DFT results

| Crystal | Space group | Case | Method | Remark | Result | experimental value |
|---|---|---|---|---|---|---|
| wolframite InTaO4 | P2/c | +0.5% biaxial strain in the (001) plane | HSE | - | calculated smallest direct gap 5.530 eV; energy relative to the unstrained cell 0.565 meV/atom; mean in-plane stress, positive in tension 1.488 GPa | - |
| BaSrPCl | P3m1, #156 | - | MS2 | - | calculated band gap 1.95 eV | - |
| GeSiC2 | R3m | - | GGA-PBEsol | doubtful: two programs disagree under PBEsol | lattice thermal conductivity across the c axis at 300 K 203.3 W/(m K) | - |
| InLi₂Cl₃ | P4̄m2, #115 | at a pressure of 4 GPa | r²SCAN | without LO-TO splitting | highest zone-center phonon frequency 489 cm-1 | - |
| MgNi₂FeN | P4/mmm, #123 | - | SevenNet-l3i5 (machine-learned potential) | - | shear modulus (Hill average) 52.38 GPa; Young's modulus (Hill average) 140.2 GPa; elastic constant C11 201.9 GPa; elastic constant C12 80.34 GPa; elastic constant C13 104.5 GPa; elastic constant C33 391.3 GPa | - |
| Ba2NF | R-3m | - | r2SCAN+D4 | doubtful | static dielectric constant 131.8 | - |
| CdAg₂SiSSe₃ | Cm, #8 | -1% (001) biaxial strain | GGA-PBEsol | - | lowest optical phonon at the zone centre (negative if imaginary) 28.61 cm⁻¹ | - |
| RhIr₂ | Immm, #71 | - | HSE | - | calculated band gap 0.00 eV | - |
| Os₂Ca₂Ge₂C | C2/m, #12 | sheared by +1.2% between the [010] and [001] axes | r²SCAN | without LO-TO splitting | highest zone-center phonon frequency 935 cm-1 | - |
| CdGeAsSb | Cc, #9 | in the CdSnAsSb lattice | GGA-PBEsol | without LO-TO splitting | highest zone-center phonon frequency 209 cm-1 | - |
| CuKO | Cmcm, #63 | - | SevenNet-l3i5 (machine-learned potential) | - | volume 22.0 Å³/atom | CuKO (I-4m2): volume = 19.82 Å³/atom (diffraction) |
| Zn₅Se₃Te₂ | R3m, #160 | - | GGA-PBEsol | - | hole mass (harmonic mean over directions) 0.195 m_e; shear modulus (Hill average) 26.43 GPa; Young's modulus (Hill average) 68.78 GPa; elastic constant C11 98.60 GPa; elastic constant C12 39.14 GPa | - |